Computed values

Formula	Space group	System	Theory	Result	expt.
Zn2VO(PO4)2	I4cm, #108	-	r2SCAN+U	computed lowest direct bandgap 3.05 eV	-
Ba2BiNbO6	Fm-3m, #225	-	DFT-HSE06	computed lowest direct bandgap 3.24 eV	Ba2BiNbO6 (double perovskite, R-3): smallest direct gap 3.24 eV (film, UV-vis transmission and reflection)
AuInMoS4	P2, #3	-	r2SCAN+rVV10	computed lowest direct bandgap 1.77 eV	-
ordered AlAs0.5P0.5	I-42d, #122	-	DFT-HSE06	computed lowest direct bandgap 2.15 eV	-
SrCu2F6	Pnma, #62	-	DFT-r2SCAN	computed lowest direct bandgap 1.47 eV	-
Al2Ge2O7	C2/c	-	DFT-HSE06	computed lowest direct bandgap 5.62 eV	-
CdTe2	Pa-3, #205	-	DFT-HSE06	computed lowest direct bandgap 1.30 eV; computed band gap in the presence of spin-orbit coupling 0.98 eV	CdTe2 (Pa-3): band gap 1.08 eV (film, indirect gap)
FeVO3	C2/m, #12	-	DFT-HSE06	computed lowest direct bandgap 0.92 eV	-
CaPbSb2O8	Imm2, #44	-	DFT-r2SCAN	computed lowest direct bandgap 0.41 eV	-
ScIrS3	P2/c, #13	-	r2SCAN+rVV10	computed lowest direct bandgap 0.76 eV	-
MoAuAsS	R3m, #160	-	DFT-HSE06	computed lowest direct bandgap 1.04 eV	-
TiO2	I-42d, #122	-	DFT-HSE06	computed lowest direct bandgap 5.19 eV	TiO2 (anatase, I41/amd): smallest direct gap 3.5 eV
BaLaGaTcO6	R3, #146	-	DFT-HSE06	computed lowest direct bandgap 2.93 eV; ρ_calc 7.21 g/cm³; energy relative to competing phases 68 meV/atom	-
LiLu(NO3)4	P1, #1	-	DFT-HSE06	computed lowest direct bandgap 5.34 eV; ρ_calc 2.41 g/cm³; energy relative to competing phases -2 meV/atom	-
Hf2ZrN4	C2/m, #12	-	DFT-r2SCAN	computed lowest direct bandgap 1.28 eV	-
Rh(NO2)3	R-3, #148	-	DFT-HSE06	computed lowest direct bandgap 4.59 eV	-
In2Ge2O7	Fd-3m, #227	-	DFT-HSE06	computed lowest direct bandgap 3.12 eV	In2Ge2O7 (C2/m): band gap 4.43 eV
NiCoSnO5	Cc, #9	-	r2SCAN+U+rVV10	computed lowest direct bandgap 0.69 eV	-
Na2SrSnSe4	I-42m	-	DFT-HSE06	computed lowest direct bandgap 2.91 eV	-
TiWO5	P-1	-	r2SCAN+rVV10	computed lowest direct bandgap 2.74 eV	-
VO2(M1)	P21/c, #14	non-spin-polarized	r2SCAN+U+rVV10	computed lowest direct bandgap 0.80 eV	-
MoO	P41, #76	-	DFT-r2SCAN	computed lowest direct bandgap 0.52 eV	-
ZnAlCrO4	Imma, #74	-	r2SCAN+U	computed lowest direct bandgap 3.60 eV	-
InWN3	P21, #4	-	DFT-HSE06	computed lowest direct bandgap 3.40 eV	-
HgReCl6	P3112	-	DFT-HSE06	computed lowest direct bandgap 2.56 eV	-
Fe3V2O8	Cmc21, #36	-	DFT-HSE06	computed lowest direct bandgap 2.01 eV; ρ_calc 4.79 g/cm³; energy relative to competing phases 28 meV/atom	-
BrF5	P21/c, #14	-	DFT-HSE06	computed lowest direct bandgap 5.39 eV	-
AgNbN2	R-3m, #166	-	DFT-HSE06	computed lowest direct bandgap 1.80 eV; computed band gap in the presence of spin-orbit coupling 1.58 eV	-
V2O5	C2/m, #12	-	DFT-HSE06	computed lowest direct bandgap 1.85 eV	V2O5 (Pmmn): smallest direct gap 2.3 eV (powder, diffuse reflectance)
HfZrSn2O6	R-3m, #166	-	r2SCAN+rVV10	computed lowest direct bandgap 2.82 eV	-
Al2VO4	I-42d, #122	-	r2SCAN+U	computed lowest direct bandgap 1.70 eV	-
TiO2(CO2)	P-1, #2	-	r2SCAN+rVV10	computed lowest direct bandgap 3.07 eV	-